Calculated properties

rVV10 run on VClBr3 in Pmn21, no. 31 finished: heat of formation = -1.15 eV/atom
SOGGA run on L12 Ni3Co in Pm-3m, no. 221, ε_biax = +2.4% in the (001) plane finished: density of states within about 0.2 eV of the Fermi energy = 1.545 states/eV per atom, average Fermi velocity = 2.152 10⁵ m/s, electron spin polarization in an energy window around EF = -79.58 %, highest spin magnetic moment among all atomic sites = 1.697 μ_B, E_strain = 10.23 meV per atom, average in-plane stress (σxx + σyy)/2 (tensile > 0) = 6.095 GPa; vs expt.: unstrained Ni3Co (Fm-3m): ordered moment 1.9 μB (for Co, neutron diffraction)
GLLB-SC run on MgSnHg2S4 in I-42m finished: mh* (harmonic average over directions) = 0.804 mₑ
LDA run on MgZnIn in F-43m finished: cell volume per atom = 20.4 Å³ per atom
HSEsol run on La-Sc compound LaSc3 in P-6m2, no. 187 finished: cell volume per atom = 27.1 Å³ per atom
PET-OMAD-S+D3(BJ) (machine-learned potential) run on InAl3N4 (indium aluminum nitride) in Pmm2, no. 25 finished: cell volume per atom = 11.4 Å³ per atom
r²SCAN run on Ti4Bi2Sb5As in Amm2, no. 38, ε_biax = -2.4% in the (010) plane finished: cell volume per atom = 21.1 Å³ per atom
GGA-PBEsol run on TiAl2Si (titanium aluminum silicide) in I4/mmm, no. 139, using the ZrAl2Si cell parameters finished: lowest Γ-point phonon frequency excluding acoustic modes (imaginary reported as negative) = 154.9 cm⁻¹, 300 K lattice-scattering resistivity in the basal plane = 48.31 micro-ohm cm, e-ph resistivity at 300 K (I ∥ c) = 35.14 micro-ohm cm, electron-phonon mass enhancement parameter λ = 0.549, electron mean free path at 300 K = 3.644 nm
HSE run on Mg-Ti-Sn compound MgTi2Sn in P4/mmm, no. 123 finished: theoretical E_gap = 0.00 eV
r²SCAN run on Mo2WH3 (molybdenum tungsten hydride) in Cmcm, no. 63 finished: crystallographic density Dx = 12.01 g/cm³, ⟨dNN⟩ = 2.058 Å, length of lattice vector a = 8.743 Å, unit cell dimension b = 5.049 Å, lattice constant c = 4.746 Å, average distance between W and its 6 nearest neighbours = 2.058 Å
mBEEF run on Ni-Au-Cu compound Ni2AuCu in C2/m, no. 12 (remark: doubtful) finished: density of states within about 0.4 eV of the Fermi energy = 0.815 states/eV per atom
PET-OMat-S (machine-learned potential) run on FeTaF6 (iron tantalum fluoride) in Fm-3m, no. 225 finished: polycrystalline longitudinal sound velocity = 4.967 km s⁻¹, aggregate shear-wave velocity VS = 2.295 km s⁻¹, Debye temperature ΘD from the average sound velocity = 299.9 K
SCAN run on Ni-Au compound NiAu7 in Fm-3m, no. 225 (remark: doubtful: it includes the strain energy of another functional's geometry) finished: heat of formation = 0.07 eV/atom
GGA-PBEsol run on B3N2P in Imm2, no. 44 (remark: without LO-TO splitting) finished: highest Γ-point phonon frequency = 993 cm⁻¹
r²SCAN run on WAsO4 in Amm2, no. 38 finished: crystallographic density Dx = 5.704 g/cm³, unit cell dimension b = 5.349 Å, lattice constant c = 5.407 Å, average nearest-neighbor distance at the 6-coordinate As site = 2.807 Å
GGA-PBEsol run on FrCs3CuBr3 (francium cesium copper bromide) in Amm2, no. 38 finished: polycrystalline longitudinal sound velocity = 2.073 km s⁻¹, aggregate shear-wave velocity VS = 1.115 km s⁻¹, Debye temperature ΘD from the average sound velocity = 102.5 K
PET-MAD-S 1.6 (machine-learned potential) run on TiV2Si6 (titanium vanadium silicide) in C222, no. 21 finished: bulk modulus B0 = 161 GPa
r²SCAN run on Rb3I2Cl in Cmcm, no. 63 finished: heat of formation = -1.93 eV/atom
r²SCAN run on InAlPAs in P3m1, no. 156 (remark: without LO-TO splitting) finished: highest Γ-point phonon frequency = 413 cm⁻¹
GGA-PBEsol run on NbWC (niobium tungsten carbide) in P3m1, no. 156 finished: bulk modulus B0 = 282 GPa
SevenNet-0 (machine-learned potential) run on MgBi2HfO6 (magnesium bismuth hafnium oxide) in R3, no. 146, +1.5% shear deformation between [11-20] and [0001] (remark: without LO-TO splitting) finished: highest Γ-point phonon frequency = 658 cm⁻¹
r²SCAN run on HgCd3Se3Te in P3m1 finished: heat of formation = -0.59 eV/atom
r²SCAN run on platinum pernitride (PtN2) in Pa-3, no. 205, ε_biax = +0.8% in the (001) plane finished: E_strain = 3.032 meV per atom, average in-plane stress (σxx + σyy)/2 (tensile > 0) = 6.368 GPa
GGA-PBEsol run on indium monosulfide (InS) in Pnnm, no. 58 finished: lowest Γ-point phonon frequency excluding acoustic modes (imaginary reported as negative) = 40.77 cm⁻¹, average high-frequency dielectric constant = 10.51, long-wavelength refractive index n∞ averaged over polarisation directions = 3.242
r²SCAN run on Rb2Zn2OSe2 in C2/m, -1% uniaxial strain along [100] (remark: without LO-TO splitting) finished: highest Γ-point phonon frequency = 665 cm⁻¹
r²SCAN run on chalcopyrite MgSiP2 in I-42d finished: average high-frequency dielectric constant = 7.715, long-wavelength refractive index n∞ averaged over polarisation directions = 2.777; vs expt.: electronic permittivity 7.622 (single crystal, along c, ellipsometry)
r2SCAN+SOC run on RuPdAs (ruthenium palladium arsenide) in P4/nmm, no. 129 finished: density of states within about 0.2 eV of the Fermi energy = 1.127 states/eV per atom
GGA-PBEsol run on NaIn3P2Te2 in P-4m2, no. 115 (remark: doubtful: the gap is so narrow that the bands may be inverted) finished: mh* (harmonic average over directions) = 0.801 mₑ
HSE run on CaInVF6 (calcium indium vanadium fluoride) in P312, no. 149, uniaxial strain ∥ [0001]: -1.5% finished: length of lattice vector a = 5.742 Å, crystallographic density Dx = 3.233 g/cm³, ⟨dNN⟩ = 2.080 Å, minimum distance from Ca to its nearest neighbors = 2.270 Å, largest Ca–ligand distance in the first coordination shell = 2.270 Å, avg. transverse strain εT = 0.270 %
HSE03 run on Ga3B2NP4 in R3m finished: theoretical minimum direct energy gap = 0.224 eV
MN15 run on Mg2AuGaSe4 (magnesium gold gallium selenide) in I-42m, no. 121, under 6 GPa finished: theoretical E_gap = 3.66 eV
HSE run on VPdNi in P-6m2 finished: density of states within about 0.2 eV of the Fermi energy = 0.561 states/eV per atom, average Fermi velocity = 5.354 10⁵ m/s